Calculated properties

## trigonal VPt4Si5 (P3m1), +2.4% equibiaxial strain in (0001)
SCAN+rVV10 results
volume: 16.2 Å³ per atom

## orthorhombic NbCr3C4 (Fmm2)
DFT (PBEsol) results
volume: 8.9 Å³ per atom

## monoclinic LiYI4 (P2/m)
HSE06+D3 results
volume: 38.3 Å³ per atom

## trigonal TiTaNbMo6 (P312), -0.75% equibiaxial strain in (0001)
DFT (PBEsol) results
volume: 15.7 Å³ per atom

## AgCu7 (Fm-3m)
vdW-DF results
volume: 13.4 Å³ per atom

## tetragonal YZnGa2 (P4/nmm)
PET-OMAD-S (machine-learned potential) results
volume: 19.3 Å³ per atom

## orthorhombic PdSn3 (Cmce), +0.5% equibiaxial strain in (001)
SevenNet-0 (machine-learned potential) results
volume: 23.9 Å³ per atom
experiment: unstrained PdSn3 (Cmce): volume 22.60 Å³/atom (diffraction)

## monoclinic Ca3BeGe6 (Pm)
HISS results
volume: 22.5 Å³ per atom

## monoclinic Zr2CoSi2 (C2/m)
DFT (PBEsol) results
volume: 15.6 Å³ per atom

## TiMnPdCd (Pmmm), +0.75% biaxial strain in the (010) plane
DFT (PBEsol) results
remark: doubtful
volume: 15.2 Å³ per atom

## boron trioxide-I, initial structure: P31
DFT (PBEsol) results
volume: 9.1 Å³ per atom
experiment: volume 9.05 Å³/atom (diffraction)

## monoclinic HfZrW2C4 (P2/m)
PET-OMAD-S (machine-learned potential) results
volume: 11.2 Å³ per atom

## orthorhombic tridymite (silica) (C222_1)
N12 results
volume: 16.0 Å³ per atom
experiment: volume 15.08 Å³/atom (diffraction)

## tetragonal Ni5LiP (P4/mmm), +1.5% [110] uniaxial strain
HSE06 hybrid DFT results
remark: doubtful: the cells may be in different spin or electronic states, so their differences needn't come from the stated change
volume: 11.4 Å³ per atom

## orthorhombic Pt2CoPdNi4Si4 (Amm2), +1% equibiaxial strain in (001)
PET-OMat-S (machine-learned potential) results
volume: 12.6 Å³ per atom

## trigonal Ga7AlTe2Se6 (P3m1)
rev-vdW-DF2 results
volume: 26.3 Å³ per atom

## monoclinic CsRbK2Pt2Te4 (C2), +0.5% equibiaxial strain in (010)
r2SCAN meta-GGA results
volume: 35.4 Å³ per atom

## cubic Cu (copper) (Im-3m), at 2 GPa
rVV10 results
volume: 12.0 Å³ per atom
experiment: Cu (Fm-3m) at ambient pressure: volume 11.81 Å³/atom (diffraction)

## MnS2 (P63mc), -2.4% biaxial strain in the (0001) plane
rev-vdW-DF2 results
volume: 17.2 Å³ per atom
experiment: unstrained MnS2 (Pa-3): volume 18.76 Å³/atom (diffraction)

## cubic Ca2YSbO6 (Fm-3m)
SCAN+rVV10 results
volume: 13.8 Å³ per atom

## tetragonal LaYAl2O6 (P4/mmm)
DFT (PBEsol) results
volume: 10.3 Å³ per atom

## monoclinic Ti2PdNiSi4 (Pm)
DFT (PBEsol) results
volume: 14.0 Å³ per atom

## tetragonal Ag2AlBO4 (I-4)
SevenNet-l3i5 (machine-learned potential) results
volume: 11.3 Å³ per atom

## rhombohedral BaNiCl6 (R-3m)
r2SCAN meta-GGA results
volume: 24.4 Å³ per atom

## Ba3PbS4 (P4/mmm)
BEEF-vdW results
volume: 32.2 Å³ per atom

## hexagonal Mn4GaC2As (P-6m2), at 1.5 GPa
r2SCAN meta-GGA results
volume: 11.3 Å³ per atom

## rhombohedral CaInI3 (R3m)
HSE06 hybrid DFT results
volume: 48.3 Å³ per atom

## orthorhombic CoIn2 (Fddd), at 10 GPa
HSE12s results
volume: 16.4 Å³ per atom
experiment: CoIn2 (Fddd) at ambient pressure: volume 18.46 Å³/atom (diffraction)

## PbSrBiSbO6 (F-43m)
HSE06 hybrid DFT results
volume: 15.2 Å³ per atom

## cubic V6CrGe (Pm-3), -1.2% [001] uniaxial strain
r2SCAN meta-GGA results
volume: 13.0 Å³ per atom

## Ru (Fm-3m), +1% biaxial strain in the (111) plane
rSCAN results
volume: 13.8 Å³ per atom
experiment: unstrained Ru (P63/mmc): volume 13.57 Å³/atom (diffraction)

## tetragonal SrPtGa6 (P4/mmm)
DFT-LDA results
volume: 18.7 Å³ per atom